ordered HgS0.5Te0.5 (space group P3m1), +0.5% biaxial strain in the (0001) plane by WC → cell volume per atom 30.2 Å3/atom
PbSi5N8 (space group R-3m), +1.5% biaxial strain in the (0001) plane by GFN1-xTB (tight binding) → cell volume per atom 10.0 Å3/atom
RuCo2NiSi8 (space group Cm) by PBEsol → cell volume per atom 13.2 Å3/atom
ordered SrTi0.5Hf0.5O3 (space group I4/m) by SevenNet-l3i5 (machine-learned potential) → cell volume per atom 13.1 Å3/atom
barium sulfide BaS2 (space group I4/mmm) by SevenNet-l3i5+D3(BJ) (machine-learned potential) → cell volume per atom 27.0 Å3/atom [experiment: BaS2 (C2/c): volume 29.04 Å³/atom (diffraction)]
AlIn2PAs2 (space group Cm), at 8 GPa by PBE+D3(BJ) → cell volume per atom 23.0 Å3/atom
rhombohedral GaLaO3 (space group R-3c), started as R3c by PBE → cell volume per atom 12.1 Å3/atom [experiment: volume 11.91 Å³/atom (diffraction)]
ordered Hf0.5Zr0.5O2 (space group Pc), -0.8% biaxial strain in the (001) plane by CHGNet 0.3.0 (machine-learned potential) → cell volume per atom 11.4 Å3/atom
W-Co compound WCo7 (space group Pmm2), +0.5% biaxial strain in the (100) plane by PBE → cell volume per atom 11.5 Å3/atom
Al4HfZrC5 (space group R3m), -1% biaxial strain in the (0001) plane by PET-MAD-S 1.6 (machine-learned potential) → cell volume per atom 11.7 Å3/atom
SnGe2SeTe2 (space group Imm2), +2.4% biaxial strain in the (001) plane by PBE → cell volume per atom 29.3 Å3/atom
KHV2O6 (space group R3) by PET-MAD-S 1.6+D3(BJ) (machine-learned potential) → cell volume per atom 12.3 Å3/atom
ordered InSe0.75S0.25 (space group P3m1) by r2SCAN+D3(BJ) → cell volume per atom 28.8 Å3/atom
cesium tin iodide Cs2SnI6 (space group Fm-3m) by PBEsol → cell volume per atom 42.9 Å3/atom [experiment: volume 43.67 Å³/atom (293 K, diffraction)]
lithium oxide Li2O (space group Pn-3m) by LDA → cell volume per atom 11.3 Å3/atom [experiment: Li2O (Fm-3m): volume 8.26 Å³/atom (diffraction)]
scandium indium aluminum oxide ScInAl2O6 (space group Cm) by MACE-MPA-0+D3(BJ) (machine-learned potential) → cell volume per atom 11.6 Å3/atom
VCoP (space group Pnma) by PBE → cell volume per atom 11.4 Å3/atom
SiGa (space group I-4m2) by r2SCAN → cell volume per atom 16.8 Å3/atom
ordered Hf0.2Ti0.8N (space group C2/m) by SevenNet-l3i5 (machine-learned potential) → cell volume per atom 10.1 Å3/atom
luzonite Al0.25Ga0.75As (space group P-43m) by MACE-MPA-0 (machine-learned potential) → cell volume per atom 23.6 Å3/atom
HfSiO4 (space group R-3m), +1.5% biaxial strain in the (0001) plane by LDA → cell volume per atom 23.0 Å3/atom [experiment: unstrained HfSiO4 (I41/amd): volume 10.73 Å³/atom (diffraction)]
lanthanum manganese iron oxide La2MnFeO6 (space group Fm-3m) by PBE → cell volume per atom 11.9 Å3/atom
fcc Au by r2SCAN → cell volume per atom 17.6 Å3/atom [experiment: volume 16.88 Å³/atom (293 K, diffraction)]
MnFe2Pd4Ni5 (space group Pmm2), -1% biaxial strain in the (001) plane by PBEsol → cell volume per atom 12.2 Å3/atom
sodium palladium fluoride Na2PdF6 (space group Fm-3m) by LDA → cell volume per atom 11.8 Å3/atom
Ge2N2O (space group Imm2), +1.5% uniaxial strain along [010] by PBE → cell volume per atom 14.4 Å3/atom [experiment: unstrained Ge2N2O (Cmc21): volume 13.68 Å³/atom (diffraction)]
Mg6SiSnGe (space group Imm2), +1.6% biaxial strain in the (010) plane by PET-OMat-S (machine-learned potential) → cell volume per atom 23.7 Å3/atom
Ni-Mo compound NiMo (space group P4/mmm) by PBE → cell volume per atom 13.2 Å3/atom
Ti2TaMoSe8 (space group Pmm2), -1.2% biaxial strain in the (010) plane by rev-vdW-DF2 → cell volume per atom 21.2 Å3/atom
hafnium tin sulfide HfSnS4 (space group Cmmm), -0.8% biaxial strain in the (001) plane by r2SCAN → cell volume per atom 22.6 Å3/atom
SiCO4 (space group Cc) by PBEsol → cell volume per atom 10.5 Å3/atom
niobium bismuth chloride NbBiCl (space group R3m) by LDA → cell volume per atom 23.2 Å3/atom